Simulation summary

## Al2CuTi3 [P2/m]
PET-OMat-S (machine-learned potential) results
compression modulus: 110 GPa

## In4PAs2Sb [Pm]
PBE results
compression modulus: 47 GPa

## Cu2AgRh [Pmm2]
PET-OMat-S (machine-learned potential) results
compression modulus: 138 GPa

## wurtzite cadmium selenide
PBEsol results
compression modulus: 52 GPa
expt.: bulk modulus 53 GPa (wurtzite)